{"compound": "cubic LiScRuTe", "space_group": "F-43m, no. 216", "system": "(110)-oriented surface", "method": "r2SCAN meta-GGA", "surface energy [J/m²]": 0.96}
{"compound": "Tl2LaCl5", "space_group": "Pnma", "system": "neutral Cl vacancy", "method": "r2SCAN+rVV10", "change of the net moment by a vacancy [μB]": 1}
{"compound": "orthorhombic Y4PoTe5", "space_group": "Fdd2, no. 43", "system": "(010)-oriented surface", "method": "r2SCAN+rVV10", "surface energy [J/m²]": 0.52}
{"compound": "monoclinic ZnTaNbO6", "space_group": "Cm, no. 8", "method": "HSE06 hybrid DFT", "calculated least direct gap [eV]": 4.19}
{"compound": "tetragonal K2NaY2(AsO4)3", "space_group": "I41/acd, no. 142", "method": "HSE06 hybrid DFT", "calculated least direct gap [eV]": 5.51, "calculated band gap with spin-orbit coupling [eV]": 5.51, "density [g/cm³]": 4.01, "energy above competing phases [meV/atom]": 24}
{"compound": "orthorhombic Li2Mg2Nb5Ir5Zn4Ga2", "space_group": "Imm2, no. 44", "system": "(010)-oriented surface", "method": "r2SCAN meta-GGA", "remark": "may be polar", "surface energy [J/m²]": 1.95}
{"compound": "orthorhombic (HCl)(PF5)7", "space_group": "Amm2, no. 38", "method": "DD-r2SCANH", "excess of the least direct gap over the band gap by DD-r2SCANH [eV]": 0.00}
{"compound": "orthorhombic MgPd4", "space_group": "Cmmm, no. 65", "method": "r2SCAN meta-GGA", "density [g/cm³]": 9.90, "energy above competing phases [meV/atom]": 2, "cohesive energy [eV/atom]": 4.01, "states at Fermi level [per eV per atom]": 1.01}
{"compound": "orthorhombic SrLaMg2O3F3", "space_group": "Pmc21, no. 26", "method": "a hybrid's calculation of manganese's light (HSE06 ΔSCF on r2SCAN+U's structure, scaled to measurement)", "energy of Mn²⁺'s emission [eV]": 1.78}
{"compound": "BaLaGaHfO6", "space_group": "R3", "system": "interstitial Cu", "method": "r2SCAN, against HSE06's band edges", "defect's donor level, below the conduction-band bottom [eV]": 1.74, "defect's acceptor level, above the valence-band top [eV]": 4.44, "defect's deepest level, from the nearer band edge [eV]": 2.34}
{"compound": "cubic Mg3GaN", "space_group": "Pm-3m, no. 221", "system": "(100)-oriented surface", "method": "r2SCAN+rVV10", "surface energy [J/m²]": 0.99}
{"compound": "Cu2NiSi", "space_group": "F-43m", "method": "r2SCAN meta-GGA", "bulk modulus [GPa]": 192}
{"compound": "monoclinic TlSr2OsMo2O12", "space_group": "C2/c, no. 15", "method": "r2SCAN meta-GGA", "shear modulus [GPa]": 21, "Young's modulus [GPa]": 54}
{"compound": "monoclinic Li2Sr2ScAlN4", "space_group": "P21, no. 4", "method": "r2SCAN+U ΔSCF, scaled to measurement", "estimated energy of Ce³⁺'s lowest 4f-5d absorption [eV]": 1.83}
{"compound": "orthorhombic Ba2CdSbP", "space_group": "Cmc21, no. 36", "system": "hydrogen in an interstitial position (H_i)", "method": "r2SCAN+rVV10", "remark": "may include the filling of a band", "binding energy of one added H atom [eV]": -0.52}
{"compound": "trigonal LiV2CS2", "space_group": "P-3m1, no. 164", "method": "r2SCAN meta-GGA", "net moment [μB per atom]": 0.00}
{"compound": "Ba4Mn4MoO3(PO4)(P2O7)3", "space_group": "P1", "method": "r2SCAN+U, without spin-orbit coupling, at 300 K", "density-of-states mass of the electrons [mₑ]": 15.23, "density-of-states mass of the holes [mₑ]": 15.67}
{"compound": "orthorhombic CsTmCdTe3", "space_group": "Cmcm, no. 63", "method": "the Wannier-Mott model (on r2SCAN's masses and permittivity)", "remark": "by the Wannier-Mott model; 4f levels left out", "calculated binding energy of the exciton that the optical gap counts [eV]": 0.09}
{"compound": "orthorhombic NbPd2Pt", "space_group": "Pmmn, no. 59", "method": "r2SCAN meta-GGA", "shear modulus [GPa]": 76, "Young's modulus [GPa]": 206}
{"compound": "hexagonal ordered Mg0.75Cd0.25Te", "space_group": "P63/mmc, no. 194", "method": "r2SCAN+rVV10", "volume [Å³ per atom]": 26.6}
{"compound": "Pd6SiSb", "space_group": "Pmc21", "method": "r2SCAN meta-GGA", "net moment [μB per atom]": 0.00}
{"compound": "AlSi12C12NH", "space_group": "P-3m1", "method": "HSE06 hybrid DFT", "calculated band gap [eV]": 0.89}
{"compound": "tetragonal K2BeSnSe4", "space_group": "I-42m, no. 121", "method": "PBEsol, with faces that a learned potential relaxed and DFT didn't", "formation energy of a 5 nm particle, from slabs that a learned potential relaxed and DFT didn't [eV per atom]": -0.734}
{"compound": "hexagonal TaNb5C6", "space_group": "P63/mcm, no. 193", "method": "r2SCAN meta-GGA", "shear modulus [GPa]": 209, "Young's modulus [GPa]": 513}